formula, symmetry, system, theory, remark, result, experiment
Mg2CuInSe4, "Cm, monoclinic", "neutral V_In defect, 32-site supercell", TASK, "doubtful: the moment doesn't fit the electron count, so bands are partly filled on this k-mesh", M_tot per cell 2.825 Bohr magnetons; maximum local spin moment 0.390 Bohr magnetons, -
HfCu2, P6/mmm, "(11-20) surface, 6.3 Å film", optB88-vdW, doubtful: it includes the strain energy of another functional's geometry, specific surface energy 2.07 J m⁻², -
CuAlSSe, "I212121, orthorhombic", "Cl_S defect, site fraction 1/8", r2SCAN, -, calculated ε(lowest unoccupied) − ε(highest occupied) 0.000 eV, -
HfN, P63/mmc, "Se substituting for N, 1 in 24", PBEsol, -, substitution energy 4.87 eV, -
Sr2Au4ZnGe3, "P-4m2, tetragonal", "neutral V_Au defect (site 3 of 3), vs. pure elements, 30 atoms/cell", PBEsol, -, defect formation enthalpy ΔH_f 1.36 eV, -
Ag4SnSe5, "I4/m, tetragonal", "neutral Ag_Sn defect, 40-site supercell", PBEsol, -, D(E) averaged from about 0.4 eV below to about 0.4 eV above E_F 0.478 states/eV per atom, -
ordered Hf0.5Zr0.5Zn2, "F-43m, cubic", -, LAK, -, D(E) averaged from about 0.4 eV below to about 0.4 eV above E_F 0.901 states/eV per atom, -
ordered Ta1.5Nb0.5O3, "P-1, triclinic", -, r2SCAN, doubtful, CBM effective mass 2.25 mₑ, -
powellite (CaMoO4), -, "vanadium on the Ca site, site fraction 1/8", optB88-vdW, -, M_tot per cell 3 Bohr magnetons; maximum local spin moment 2.508 Bohr magnetons, -
IrCo2Pt, R-3m, -, PET-OMat-S (machine-learned potential), -, single-crystal elastic constant C44 92.94 GPa; isotropic Poisson ratio (VRH) 0.240; isotropic aggregate V_P 4.634 km/s; polycrystalline transverse sound velocity 2.709 km/s; Debye temperature from elastic wave velocities 377.8 K, -
Ba3Pd2Zn4, "C2/m, monoclinic", "Mg_Zn defect (next to 1 Pd and 2 Zn), site fraction 1/12", PBEsol, -, D(E) averaged from about 0.4 eV below to about 0.4 eV above E_F 0.615 states/eV per atom, -
ordered PbS0.5Te0.5, "R3m, rhombohedral", "(11-20)-oriented surface, slab thickness = 6.4 Å", PBEsol, -, CBM depth below vacuum 3.66 eV, -
MoP, "P3m1, trigonal", "Mg_Mo defect, site fraction 1/18", PET-MAD-S 1.6 (machine-learned potential), -, substitution energy 1.11 eV, -
Ta3Al2C, "P4132, cubic", "Ge_Ta defect, site fraction 1/12", r2SCAN, -, lattice parameter along the a axis 7.054 Å; average of the 2 shortest interatomic distances from the doping site 2.241 Å; relative variation of the volume per atom -0.221 %, -
TaV5Rh2, "P-4m2, tetragonal", "neutral Rh_V defect (site 1 of 2), 32-site supercell", PBEsol+DMFT, -, max. long-lived d moment (PM state) 0.432 Bohr magnetons; max. d-shell μ_inst 1.913 Bohr magnetons, -
PH4I, "P4/nmm, tetragonal", -, MACE-MPA-0+D3(BJ) (machine-learned potential), -, average volume per atom 15.9 Å³/atom, -
Pt2InS3, "P-3m1, trigonal", "Cd_In defect, dopant: Cd, 25%", r2SCAN, -, lattice parameter along the a axis 7.211 Å; c-axis length 5.172 Å; average of the 6 shortest interatomic distances from the doping site 2.847 Å; relative variation of the volume per atom -0.917 %, -
VPd5, "Cmmm, orthorhombic", "(010)-oriented surface, slab thickness = 11.4 Å", HSE06, -, magnetic moment 0.27 Bohr magnetons per atom, -
Ga3PAsSb, P3m1, "neutral As vacancy (site 1 of 2), 36-atom cell, from the pure elements", MACE-MPA-0 (machine-learned potential), -, defect formation enthalpy ΔH_f 2.53 eV, -
anatase TiO2, I41/amd, "Pd substituting for Ti, 1 in 10", HSE06, -, substitution energy 9.82 eV, -
RuCu8Al3, "P3m1, trigonal", "neutral V_Al defect (next to 13 Cu and 1 Ru), 48-site supercell", rMS-RPBEl, -, D(E) averaged from about 0.4 eV below to about 0.4 eV above E_F 0.350 states/eV per atom, -
TaV5Si2, "P-4m2, tetragonal", -, PET-OMat-S (machine-learned potential), -, formation energy from the elements -0.40 eV per atom, -
TaCoNiSi3, R3m, -, PBEsol, "doubtful: the average over energy may be far from the value at the Fermi level itself, and can even change the other way", D(E) averaged from about 0.4 eV below to about 0.4 eV above E_F 0.261 states/eV per atom, -
ordered Ba0.5Sr0.5SnO2, "Pmm2, orthorhombic", -, r2SCAN, doubtful, CBM effective mass 0.81 mₑ, -
Na2LiCoH6, "P-3m1, trigonal", "(11-20)-oriented surface, slab thickness = 5.0 Å", HSE06, -, calculated bandgap 4.21 eV, -
Nb5S4, "I4/m, tetragonal", -, r²SCAN+SOC, -, D(E) averaged from about 0.4 eV below to about 0.4 eV above E_F 0.474 states/eV per atom, -
K2HgCl4, "C2/m, monoclinic", "(001)-oriented surface, slab thickness = 13.8 Å", LDA, doubtful: it includes the strain energy of another functional's geometry, specific surface energy 0.13 J m⁻², -
Ag9Cu, "P4/m, tetragonal", "(101)-oriented surface, slab thickness = 10.1 Å", PET-OMAD-S (machine-learned potential), -, specific surface energy 1.29 J m⁻², -
Pd6InBi2, "P-62m, hexagonal", "(10-10)-oriented surface, slab thickness = 13.0 Å", HSE06, -, workfunction 4.34 eV, -
NaAlSe2, I4/mcm, -, r2SCAN, -, average volume per atom 23.1 Å³/atom, NaAlSe2 (C2/c): volume 24.88 Å³/atom (diffraction)
Co2Pt, "C2/m, monoclinic", "(100)-oriented surface, slab thickness = 3.9 Å", HSEsol, -, magnetic moment 1.64 Bohr magnetons per atom, -
BaHfAs2O8, C2/m, "Cl substituting for O (site 2 of 3), 1 in 24", OFR2, -, M_tot per cell 1 Bohr magnetons; maximum local spin moment 0.238 Bohr magnetons, -